Task: estimate the r2SCAN+rVV10 result for orthorhombic Nb(S2)(P2S6) in Cmce.
Answer: E_form -0.52 eV per atom

Task: estimate the r2SCAN result for α-platinic oxide in P-3m1.
Answer: E_form -0.57 eV per atom
Experiment gives PtO2 (phase not stated) a formation enthalpy of -133.98 kJ/mol, or -0.46287 eV/atom (298 K).

Q: What does r2SCAN give for orthorhombic germanium monoarsenide in Cmce?
A: The E_form is -0.05 eV per atom.

Q: What does r2SCAN give for orthorhombic TaIr4Ge in C222?
A: The E_form is -0.50 eV per atom.

Task: estimate the r2SCAN result for orthorhombic PdTiCl6 in Fdd2.
Answer: E_form -1.36 eV per atom

Task: estimate the r2SCAN result for triclinic La2Cu2Te3Se in P-1.
Answer: E_form -1.29 eV per atom

Q: What does r2SCAN give for triclinic Lu2SCl4 in P-1?
A: The E_form is -2.47 eV per atom.

Q: What does HSE06 give for GeS2 in I-42d?
A: The E_form is -0.39 eV per atom.
Measurements on GeS2 (P21/c) find a formation enthalpy of -125 kJ/mol (at 298 K, by fluorine bomb calorimetry).

Q: What does r2SCAN+rVV10 give for Ge17Se2 in P-3m1?
A: The E_form is -0.03 eV per atom.

Q: What does r2SCAN give for orthorhombic La6Ni2Bi in Immm?
A: The E_form is -0.37 eV per atom.

Task: estimate the r2SCAN+rVV10 result for rhombohedral Rh4Ge3Sb6Se3 in R-3.
Answer: E_form -0.44 eV per atom

Task: estimate the r2SCAN result for trigonal MnCoSb2 in P-3m1.
Answer: E_form -0.17 eV per atom

Task: estimate the PBEsol result for cubic CuNb4S8 in F-43m.
Answer: E_form -1.01 eV per atom

Q: What does r2SCAN give for rhombohedral MnFe5Si4 in R-3m?
A: The E_form is -0.25 eV per atom.

Task: estimate the r2SCAN result for pyrochlore Hg2Ru2O7.
Answer: E_form -0.86 eV per atom

Task: estimate the r2SCAN+rVV10 result for monoclinic AgMg3GaTe5 in P21.
Answer: E_form -0.72 eV per atom